WS2 (P63/mmc) was studied in GW (G0W0@PBE), where its calculated band gap E$_{g}$ equals 1.36 eV. As measured, it has a band gap of 1.3 eV (2H, indirect).
CdZn$_{2}$Se$_{3}$ (cadmium zinc selenide) (P3m1) (+1.5% axial strain along [11$\bar{2}$0] at fixed cross-section) was studied in PBE, where its frequency of the lowest Γ-point optical mode (negative values denote imaginary frequencies) equals 25.95 1/cm.
the Mo-Co compound Mo$_{2}$Co (I4/mcm) was studied in SevenNet-0 (machine-learned potential), where its atomic volume equals 14.2 Å^3/atom.
Within PW91+SOC, an ultrathin sheet of molybdic oxide (+1% in-plane uniaxial strain perpendicular to the shortest lattice vector) is found to have an ionisation energy of 8.65 eV.
Ti4MoN5 (C2/m) (-1% biaxial strain in the (001) plane) was studied in LDA, where its electronic density of states near the Fermi level (within about 0.2 eV) equals 0.371 states/eV per atom.
Within PET-OMat-S (machine-learned potential), lanthanum hexaboride (Pm$\bar{3}$m) is found to have an E$_{form}$ of -0.55 eV/atom. As measured, LaB6 (Pm-3m) has a formation enthalpy of -400 kJ/mol, or -0.592 eV/atom (cubic hexaboride).
Au$_{3}$Zn$_{3}$As$_{2}$ (gold zinc arsenide) (Pmm2) was studied in PBEsol, where its atomic volume equals 17.8 Å^3/atom.
Within LDA, the Ni-Cu compound NiCu$_{2}$ (Fm$\bar{3}$m) (with the lattice vectors of NiPt$_{2}$) is found to have a maximum spin magnetic moment on a single atom of 0.000 μB.
Within PBEsol, WC-type tantalum monocarbide is found to have an E$_{form}$ of -0.24 eV/atom. Experimentally, TaC (cubic face-centered, Fm-3m) has a formation enthalpy of -34 kcal/mol, or -0.737 eV/atom.
AlNbCSi (R3m) was studied in SevenNet-l3i5 (machine-learned potential) (remark: doubtful: it relaxed to a cell whose proportions differ from the given one's by over 8%), where its elastic modulus C$_{44}$ equals 38.64 GPa, its Poisson's ratio (Voigt–Reuss–Hill average) equals 0.363, its longitudinal sound speed in the polycrystalline material equals 7.005 km s⁻¹, its transverse sound velocity v$_{t}$ of the polycrystalline aggregate equals 3.249 km s⁻¹ and its Debye temperature from elastic wave velocities equals 460.5 K.
Within PBE, AgTe (silver telluride) (P6$_{3}$mc) is found to have an atomic volume of 31.3 Å^3/atom. Measurements on AgTe (Pnma) find a volume of 25.74 Å³/atom (diffraction).
PrBi$_{2}$O$_{4}$Br (P4/mmm) was studied in PBE+U, where its net magnetic moment μ equals 0.25 μ_B/atom.
Within r2SCAN+rVV10, In4TeSeS2 (P3m1) (remark: doubtful: it includes the strain energy of another functional's geometry) is found to have an E$_{form}$ of -0.61 eV/atom.
Within GFN1-xTB (tight binding), wurtzite indium(III) arsenide (applied [1$\bar{1}$00]–[11$\bar{2}$0] shear of +2.25%) (remark: without LO-TO splitting) is found to have a highest optical phonon frequency at Γ of 232 1/cm. In experiments on InAs (P63mc), the highest zone-centre phonon is 217.2 cm⁻¹ (nanostructure, 78 K, Raman scattering).
indium(III) antimonide-I was studied in PW91, where its shear modulus (VRH average) equals 20.12 GPa, its E$_{Hill}$ equals 51.23 GPa, its elastic modulus C$_{11}$ equals 55.62 GPa, its elastic modulus C$_{12}$ equals 28.60 GPa, its elastic modulus C$_{44}$ equals 26.28 GPa and its Poisson's ratio (Voigt–Reuss–Hill average) equals 0.273. Experiment gives it a shear modulus of 22.1 GPa (isotropic average of measured elastic constants), a Young's modulus of 61.9 GPa (zincblende, isotropic polycrystal average), a C11 of 66.7 GPa (300 K), a C12 of 37.35 GPa (zincblende, 298 K), a C44 of 30.2 GPa (ZnS type, single crystal, adiabatic) and a Poisson's ratio of 0.298 (isotropic average of measured elastic constants).
ordered W$_{0.5}$Mo$_{0.5}$Ru$_{3}$ (P$\bar{6}$m2) ([0001] axis strained uniaxially by +2%) was studied in PBE, where its unit cell dimension a equals 5.474 Å, its unit-cell edge length c equals 4.448 Å, its density ρ equals 12.75 g/cm³, its mean nearest-neighbour distance equals 2.728 Å, its minimum first-shell distance around Mo equals 2.728 Å and its longest Mo–neighbour distance in the first coordination sphere equals 2.737 Å.